Computed values

ScGa2N3 in Imm2
functional: DFT (PBEsol)
computed minimum direct band gap: 2.637 eV

CsKSe in F-43m
functional: TASK
computed minimum direct band gap: 4.749 eV

Sb2SnSe5 in P1
functional: B3PW91
computed minimum direct band gap: 2.262 eV

O1-nickel dioxide, +4.5% shear strain between [11-20] and [0001]
functional: LDA+U
remark: doubtful: it relaxed to a cell whose proportions differ from the given one's by over 8%
computed minimum direct band gap: 1.247 eV

rock-salt InN in Fm-3m, -1% uniaxial strain along [111]
functional: LDA+SOC
remark: doubtful: the gap is so narrow that the bands may be crossed or inverted
computed minimum direct band gap: 0.952 eV
observed: unstrained InN (P63mc): band gap 0.67 eV

Ag2CdSiSe4 in I-42m
functional: DFT (PBEsol)
computed minimum direct band gap: 0.327 eV

HfO2 in Pca21
functional: HSE06 hybrid DFT
computed minimum direct band gap: 6.298 eV
observed: HfO2 (monoclinic, P21/c): smallest direct gap 5.61 eV (powder, 300 K, diffuse reflectance)

Li2O in Fm-3m, +1% uniaxial strain along [001], other dimensions held
functional: WC
computed minimum direct band gap: 4.920 eV

PbCd3Se2Te2 in Amm2
functional: MS0
computed minimum direct band gap: 1.498 eV

MgCu2GeSe4 in I-42m, +1.5% uniaxial strain along [001]
functional: GW (G0W0 from HSE06)
computed minimum direct band gap: 1.248 eV

K4IBrCl2F4 in Amm2, -1.5% biaxial strain in the (001) plane
functional: GAM
computed minimum direct band gap: 2.045 eV

BeZnTe2 in Pmc21
functional: GW (G0W0 from r2SCAN)
computed minimum direct band gap: 3.014 eV

Sr2GeO4 in Fddd
functional: HSE06 hybrid DFT
computed minimum direct band gap: 5.350 eV

Ca4LaB3O10 in Cm
functional: RS-DDH
computed minimum direct band gap: 7.491 eV

CdCN2 (cadmium cyanamide) in R-3m, -0.75% uniaxial strain along [11-20]
functional: optB86b-vdW
computed minimum direct band gap: 2.367 eV

MgHg2Zn2Te5 in I-4m2
functional: HSE06 hybrid DFT
computed minimum direct band gap: 1.122 eV

InAl2P2Sb in I-4m2
functional: HSE06 hybrid DFT
computed minimum direct band gap: 1.647 eV

YLu3S8 in P1, on the lattice of YSc3S8
functional: LDA (VWN)
computed minimum direct band gap: 1.780 eV

hexagonal Ga2S3 in P61, -2% biaxial strain in the (0001) plane
functional: GW (G0W0 from PBEsol)
computed minimum direct band gap: 3.055 eV
observed: unstrained Ga2S3 (Cc): band gap 3.2 eV

Pb3Sn2SeTe4 in R-3m, +1.6% biaxial strain in the (11-20) plane
functional: OFR2
computed minimum direct band gap: 0.518 eV

zinc-blende indium phosphide in F-43m
functional: HSEsol
computed minimum direct band gap: 1.458 eV
observed: band gap 1.34 eV (cubic, 293 K)

Ge2Sn4Se5Te in P3m1, -0.5% biaxial strain in the (11-20) plane
functional: HSE12
computed minimum direct band gap: 0.571 eV

CdInAlSe3Te in P1
functional: DFT (PBEsol)
computed minimum direct band gap: 1.141 eV

MgPb3Sn2Te6 in C2/m, at 4 GPa
functional: HSE06 hybrid DFT
computed minimum direct band gap: 0.742 eV